Calculated properties

Calculations on Ti3VO8 (space group #71) (under biaxial strain of +0.75% in the (100) plane) with SevenNet-0 (machine-learned potential) yield a strain energy per atom of 0.561 meV atom⁻¹ and a half-trace of the in-plane stress tensor (compression negative) of 1.279 GPa.
Calculations on CdHg4SeTe4 (space group #44) with SevenNet-l3i5 (machine-learned potential) (remark: without LO-TO splitting) yield an ω_max(Γ) of 151 cm⁻¹.
Calculations on MnFe2Pt2Pd (space group P4/mmm) with PBEsol yield a DOS near EF (about ±0.2 eV) of 0.726 states/eV per atom, a spin polarisation in the vicinity of the Fermi level of -31.08 % and a max. atomic spin moment ms of 3.442 μ_B.
Calculations on CsRbCaH4 (space group Cmcm) with PET-OMat-S (machine-learned potential) yield a ΔEf of -0.35 eV/atom.
Calculations on InAlCl6 (space group #5) (+0.5% [100] uniaxial strain) with PET-MAD-S 1.6+D3(BJ) (machine-learned potential) yield a mean atomic volume of 24.3 A^3/atom.
Calculations on Ti2AuNiCu2In2 (space group #115) with PBEsol yield a lowest optical phonon frequency at Γ (imaginary shown as negative) of 28.59 cm⁻¹.
Calculations on Y2Ni3ZnGe4 (space group #115) (under 16 GPa pressure) with r²SCAN yield an a-axis length of 3.909 Å, a unit cell dimension c of 9.572 Å, a crystallographic density Dx of 8.056 g cm⁻³, a ⟨dNN⟩ of 2.421 Å, a minimum first-shell coordination distance d_min of Ge of 2.236 Å and a longest Ge–neighbour distance in the first coordination sphere of 2.386 Å.
With PET-OMAD-S (machine-learned potential), we obtain for stannite-type Cu2ZnGeTe4 (under biaxial strain of +0.5% in the (110) plane) a mean atomic volume of 26.9 A^3/atom.
Calculations on Lu2ZnSi2 (space group #71) with r²SCAN yield a mean atomic volume of 18.8 A^3/atom.
Calculations on Si5GeP8 (space group #9) with LDA yield a harmonic mean of the directional hole effective masses of 1.351 m_0.
With PET-OMat-S (machine-learned potential), we obtain for Hf5ScRh4 (space group #123) a ΔEf of -0.65 eV/atom.
Calculations on SnMn3STe3 (space group #156) with WC yield a magnetic moment of 1.87 μB/atom.
With PET-OMat-S (machine-learned potential), we obtain for In4Al3Sb4As3 (space group #44) a lowest optical phonon frequency at Γ (imaginary shown as negative) of 31.25 cm⁻¹.
Calculations on In3AlNP3 (space group Amm2) (on the lattice of Ga3AlNP3) with PBEsol yield a DOS near EF (about ±0.2 eV) of 0.065 states/eV per atom.
With SevenNet-0 (machine-learned potential), we obtain for Fe5Pt3 (space group #12) a lowest optical phonon frequency at Γ (imaginary shown as negative) of -48.54 cm⁻¹.
Calculations on Sc2VPO8 (space group I-4m2) (at 3 GPa) with DD-r2SCANH yield a calculated energy gap of 5.37 eV. As measured, ScV0.5P0.5O4 (alloy, I41/amd) at ambient pressure has a band gap of 3.46 eV (295 K, diffuse reflectance).
Calculations on MnSi2 (space group Fm-3m) with SCAN yield a mean atomic volume of 14.1 A^3/atom.
Calculations on Ca2NiAu3Ga4 (space group #115) with TASK yield a DOS near EF (about ±0.2 eV) of 0.387 states/eV per atom.
With PET-MAD-S 1.6 (machine-learned potential), we obtain for LaSc3As4Se4 (space group #6) (under biaxial strain of +2.25% in the (010) plane) a strain energy per atom of 7.025 meV atom⁻¹ and a half-trace of the in-plane stress tensor (compression negative) of 2.186 GPa.
Calculations on HfRu3C (space group #221) (under biaxial strain of -1.6% in the (110) plane) with r²SCAN yield a crystallographic density Dx of 12.51 g cm⁻³, a ⟨dNN⟩ of 2.174 Å, a minimum first-shell coordination distance d_min of Hf of 2.824 Å, a longest Hf–neighbour distance in the first coordination sphere of 2.903 Å and a strain component in the direction normal to (110) of 1.150 %.
With Stillinger-Weber (force field), we obtain for Cd6Zn4Se2TeS7 (space group #6) a mean atomic volume of 24.0 A^3/atom.
Calculations on ZrTi2NbN4 (space group R3m) with PBEsol yield a mean atomic volume of 10.2 A^3/atom.
With HSE06, we obtain for magnesium indium selenide (MgIn2Se4) (space group #82) a mean atomic volume of 29.0 A^3/atom.
With r2SCAN+D3(BJ), we obtain for HfZrVTe6 (space group #8) (AFM, alternating (001) planes) a mean atomic volume of 29.1 A^3/atom.
With PBEsol, we obtain for CdZrSi2O7 (space group #5) a median energy of optical transitions of 9.718 eV.
With r²SCAN, we obtain for SbNO (space group #24) (-3% [001] uniaxial strain) a calculated energy gap of 1.57 eV.
Calculations on K2HgGeSe4 (space group #121) with HSE06 yield a C33 of 72.47 GPa, a C44 of 6.35 GPa, a Poisson's ratio from the Hill-averaged bulk and shear moduli of 0.287, a polycrystalline longitudinal sound velocity of 2.696 km/s, an aggregate shear-wave velocity VS of 1.474 km/s and a Debye temperature derived from elastic moduli of 160.0 K.
With WC, we obtain for CuBiO2 (space group #11) (remark: doubtful: it includes the strain energy of another functional's geometry) a ΔEf of -0.90 eV/atom.
With LDA, we obtain for Ca2CdCuO4 (space group #65) a mean atomic volume of 12.2 A^3/atom.
Calculations on HfTa2C (space group #65) (Cmmm ordering, 44% unlike pairs) with PBEsol yield a mean atomic volume of 15.6 A^3/atom.
Calculations on ZrPd2PtSi4 (space group #6) with r²SCAN yield a mean atomic volume of 15.8 A^3/atom.
With WC, we obtain for La3MnSb5 (space group #193) a magnetic moment of 0.38 μB/atom.